Simulation summary

cubic cadmium monosulfide in F-43m, at a pressure of 4 GPa by GGA-PBEsol (remark: doubtful) -> average high-frequency dielectric constant 6.346, orientationally averaged refractive index in the long-wavelength limit 2.519; vs observed: CdS (hawleyite, F-43m) at ambient pressure: refractive index = 2.5 (at 589 nm); CdS (zincblende, F-43m) at ambient pressure: electronic permittivity = 5.27
InGa3P4 in R3m by GGA-PBEsol -> volume 21.4 Å³/atom
L21 GeMnNi2, at a pressure of 10 GPa by LDA -> volume 10.8 Å³/atom
Cd6SSe5 in Cm by GGA-PBE -> E_form -0.62 eV/atom
lithium hexafluorophosphate in R-3, (0001) in-plane biaxial strain of +1% by GGA-PBE -> volume 12.1 Å³/atom
ordered Zr0.5Ti0.5WSi2 in Pm by AM05 -> volume 14.8 Å³/atom
tetragonal copper tetraiodomercurate by rSCAN -> theoretical band gap 0.93 eV; vs observed: Cu2HgI4 (I-42m): band gap = 1.96 eV (film, optical measurement)
Zr2Sn2SSe7, sheet, -1.2% uniaxial strain in its plane, at right angles to a shortest lattice vector by PET-MAD-S 1.6 (machine-learned potential) -> elastic strain energy 1.048 meV per atom, uniaxial stress (tension positive) -0.649 N/m
hexagonal GdH3O3, (0001) in-plane biaxial strain of +0.5% by GGA-PBE -> maximum local spin moment 6.792 μ_B, elastic strain energy 0.005 meV per atom, average in-plane stress (tensile positive) 0.475 GPa
ordered K1.5Na0.5TeO3 in P-3 by GGA-PBE (remark: doubtful: it includes the strain energy of another functional's geometry) -> E_form -1.35 eV/atom
vanadium lead oxide (V3Pb2O9) in Cc by r²SCAN -> theoretical gap between occupied and unoccupied bands at the sampled k-points (may overestimate the band gap, reported as 0 below 0.1 eV) 0.75 eV
barium zirconium tin oxide (Ba2ZrSnO6) in Fm-3m, (001) in-plane biaxial strain of +2% by GGA-PBE -> average in-plane stress (tensile positive) 5.308 GPa